Al₃NiSc₃Ge₂ (P6̄2m, hexagonal) / r²SCAN / atomic volume 16.8 Å3/atom
NaV₃O₁₃P₂ (Pna2₁, orthorhombic) / r²SCAN+U / atomic volume 13.3 Å3/atom
Pd₃SrO₆ (Cmmm, orthorhombic) / HSE / atomic volume 11.9 Å3/atom
Mo₅W₂ (R3̄m, rhombohedral) / r²SCAN / atomic volume 15.7 Å3/atom
Na₃BS₃ (C2/c, monoclinic) / r²SCAN / atomic volume 20.3 Å3/atom; vs experiment: volume 20.90 Å³/atom (diffraction)
ScMnGe (P-62m) / r²SCAN / atomic volume 17.3 Å3/atom
WZrO₄ (P1̄, triclinic), spin polarization neglected / r²SCAN+U / atomic volume 11.7 Å3/atom
P₄Se₅ (P2₁, monoclinic) / r²SCAN+rVV10 / atomic volume 26.8 Å3/atom; vs experiment: P4Se5 (Pna21): volume 26.48 Å³/atom (diffraction)
Sc4Ga3Ge (Imm2) / r²SCAN / atomic volume 19.6 Å3/atom
Hf3CS3 (P21/m) / r²SCAN+rVV10 / atomic volume 17.4 Å3/atom
Al₆C₃N₂ (R3̄m, rhombohedral) / r²SCAN / atomic volume 11.2 Å3/atom; vs experiment: volume 11.08 Å³/atom (diffraction)
AlCdON (Pmc2₁, orthorhombic) / r²SCAN / atomic volume 12.8 Å3/atom